crystal  symmetry  system  method  remark  result  expt.
potassium iron selenide (KFeSe2)  C2/c  -  r2SCAN+rVV10  -  maximum local spin moment 3.334 μB  ordered moment = 3 μB (powder, for Fe, neutron diffraction)
gallium aluminum nitride (Ga2AlN3)  P3m1  neutral vacant gallium site (VGa) (site 1 of 4), 48 atoms per supercell  PBEsol+D3(BJ)  -  maximum local spin moment 0.596 μB  -
Ni3Cl5Br  Cm  -  r2SCAN0  -  maximum local spin moment 1.695 μB  -
zinc-blende gallium arsenide  F-43m  neutral arsenic-on-gallium antisite defect (AsGa), 54 atoms per supercell  PBEsol+D3(BJ)  -  maximum local spin moment 0.013 μB  -
GeCrTe3  R-3  ultrathin sheet, number of layers: 2  PBE+rVV10L+U  -  maximum local spin moment 3.593 μB  -
chromium tantalate (CrTaO4)  I4_1md  (1 1 0) facet, thickness t = 7.0 Å  PBEsol  -  maximum local spin moment 2.297 μB  -
ilmenite nickel titanate(0001) slab  -  thickness t = 18.1 Å  PBEsol  not the ground state  maximum local spin moment 1.464 μB  -
MoCoSi  F-43m  -  optB86b-vdW  -  maximum local spin moment 0.320 μB  -
cubic BaZrO3  Pm-3m  N substituting for O, 16.7% N  PBEsol  doubtful  maximum local spin moment 0.518 μB  -
chromium tribromide (CrBr3)  R-3  ultrathin sheet, 1 layer thick  LDA  -  maximum local spin moment 2.773 μB  -
titanium tribromide (TiBr3)  P-1  ultrathin sheet, 1 layer thick  PBE+D3(BJ)  -  maximum local spin moment 0.748 μB  -
yttrium cobalt gold arsenide (YCo2Au2As2)  Pm  -  PBE  doubtful  maximum local spin moment 0.278 μB  -
titanium tantalum niobium oxide (Ti2TaNbO8)  Immm  -  MS2  -  maximum local spin moment 0.505 μB  -
HfV2TiO8  Cmm2  -  PBEsol+U  -  maximum local spin moment 1.098 μB  -
Ga2CS  R3m  neutral Ga vacancy (3-fold site), 28-atom cell  PBEsol  -  maximum local spin moment 0.247 μB  -
manganese phosphorus trisulfide (MnPS3)  C2/m  -  LDA  -  maximum local spin moment 3.993 μB  ordered moment = 4.43 μB (monoclinic layered, antiferromagnetic, for Mn, neutron powder diffraction)
copper manganese oxide (CuMnO2)  C2/m  -  HSE06  not the ground state  maximum local spin moment 3.347 μB  ordered moment = 3.03 μB (for Mn, 4 K, neutron powder diffraction)
As2FeAlO6  R3m  -  LDA+U  -  maximum local spin moment 4.239 μB  -
manganese zinc bromide (MnZnBr4)  P2/m  -  rev-vdW-DF2  -  maximum local spin moment 4.385 μB  -
manganese bismuth telluride (MnBi2Te4)  -  ultrathin sheet  PBEsol+U  -  maximum local spin moment 4.523 μB  -
w-aluminum nitride  -  neutral vacant nitrogen site (VN), 36 atoms per supercell  r2SCAN+D3(BJ)  -  maximum local spin moment 0.049 μB  -
CdCl2-type cobalt chloride  R-3m  ultrathin sheet, number of layers: 2  HSE06  -  maximum local spin moment 2.689 μB  -
HfTiNbVO8  Cm  -  HSE06  -  maximum local spin moment 1.523 μB  -
chromium sulfide bromide (CrSBr)  Pmmn  ultrathin sheet, 1 layer thick  PW91+U  -  maximum local spin moment 2.988 μB  -
europium(II) chloride (EuCl2)  Fm-3m  -  PBE  -  maximum local spin moment 6.835 μB  -
barium zirconium lead oxide (Ba2ZrPbO6)  I4/m  nitrogen on the oxygen site (NO) (4-fold site), x_N = 16.7%  r²SCAN  doubtful  maximum local spin moment 0.610 μB  -
ZrSiC2  P3m1  nitrogen on the carbon site (NC) (site 2 of 6), 1 of 24 replaced  r²SCAN  -  maximum local spin moment 0.032 μB  -
wolframite nickel tungstate  -  -  LDA  -  maximum local spin moment 1.484 μB  ordered moment = 2.25 μB (for Ni, by neutron diffraction, on a single crystal)
Zr3Si3N8  R3  neutral nitrogen self-interstitial (N_i), 28 atoms per supercell  mBJ  -  maximum local spin moment 0.161 μB  -
MnSb2F12  P-1  sheet, 2 layers  HSE06  -  maximum local spin moment 4.281 μB  -
Cd3CoSe2S2  Amm2  -  PBE  -  maximum local spin moment 2.322 μB; mixing energy relative to Cd3CoS4 and Cd3CoSe4 in the Amm2 structure 4.859 meV atom⁻¹  -
Al2NP  P3m1  neutral Al vacancy (4-fold site), 36-atom cell  mBJ  -  maximum local spin moment 0.122 μB  -